First-principles data

| Formula | Symmetry | System | Method | Volume [Å³/atom] | expt. |
|---|---|---|---|---|---|
| BaSbAs | Amm2 | at 1.5 GPa | DFT-PBEsol | 30.1 | - |
| ordered VS0.5SeTe0.5 | P3m1 | - | rVV10 | 21.6 | - |
| Ti-Mn-Al compound TiMnAl2 | P4/mmm | - | MACE-MPA-0 (machine-learned potential) | 14.9 | - |
| ordered Cs0.5Rb0.5AuO2 | Amm2 | at 1 GPa | DFT (r2SCAN) | 22.2 | - |
| A15 tungsten | - | - | BEEF-vdW | 16.4 | volume = 16.42 Å³/atom (diffraction) |
| Hg6SSe4Te | P3m1 | - | DFT (r2SCAN) | 29.9 | - |
| LiIn2BiS2 (lithium indium bismuth sulfide) | I-4m2 | - | GAM | 29.7 | - |
| HfNbC2 | R-3m | +3% biaxial strain in the (11-20) plane | DFT (r2SCAN) | 12.4 | - |
| CoFe8 | I4/mmm | - | DFT-PBEsol | 9.9 | - |
| NbAlSrBaO6 | F-43m | - | PET-OMat-S (machine-learned potential) | 12.7 | - |
| W-Ru compound W2Ru | Cmmm | - | DFT-PBEsol | 15.1 | - |
| Be3ZnSe4 (beryllium zinc selenide) | P-43m | - | DFT-PBEsol | 18.2 | - |
| Rb2TeBr3Cl3 | Cm | - | vdW-DF3-opt1 | 31.1 | - |
| AuS2Br | C2221 | - | rVV10 | 26.8 | - |
| Al2InBN4 | P-42m | at 10 GPa | SCAN | 9.8 | - |
| lutetium titanate (Lu2Ti2O7) | C2/m | +3% uniaxial strain along [001] | PET-OMat-S (machine-learned potential) | 14.5 | - |
| La-Ni-Zn compound La2NiZn | Amm2 | - | DFT (r2SCAN) | 25.6 | - |
| Ga2AlSb3 (gallium aluminum antimonide) | F222 | - | DFT-PBEsol | 22.9 | - |
| La2MnCoSi6 (lanthanum manganese cobalt silicide) | Amm2 | -0.75% biaxial strain in the (001) plane | MACE-MPA-0 (machine-learned potential) | 17.2 | - |
| CsRbGeCl4 | I4mm | - | DFT (r2SCAN) | 33.0 | - |
| ordered CGe0.6Si0.4 | R3m | - | DFT (r2SCAN) | 11.5 | - |
| Zn3S2Se | Imm2 | - | DFT-PBEsol | 20.2 | - |
| ScCo2In | Cmmm | - | DFT-PBEsol | 14.3 | - |
| Be3Cd2Zn2Se7 (beryllium cadmium zinc selenide) | R3m | - | DFT-PBEsol | 21.4 | - |
| Y2AsTe | R-3m | - | DFT-PBEsol | 25.9 | - |
| B5N2As3 | R3m | - | r2SCAN+SOC | 10.6 | - |
| ordered Cs1.5K0.5AgSb | Pm | - | hybrid DFT (HSE06) | 41.3 | - |
| ordered Mg0.2Hg0.8O | I-4 | - | hybrid DFT (HSE06) | 16.3 | - |
| Zn-Sc-Zr compound Zn2Sc2Zr | I4/mmm | - | DFT-PBEsol | 19.1 | - |
| Sc-Ag-Ga compound ScAgGa2 | P4/mmm | - | DFT (r2SCAN) | 17.5 | - |
| LaYCo2 | Amm2 | - | MACE-MPA-0 (machine-learned potential) | 21.3 | - |
| CuIn | P63/mmc | - | DFT-PBEsol | 18.2 | - |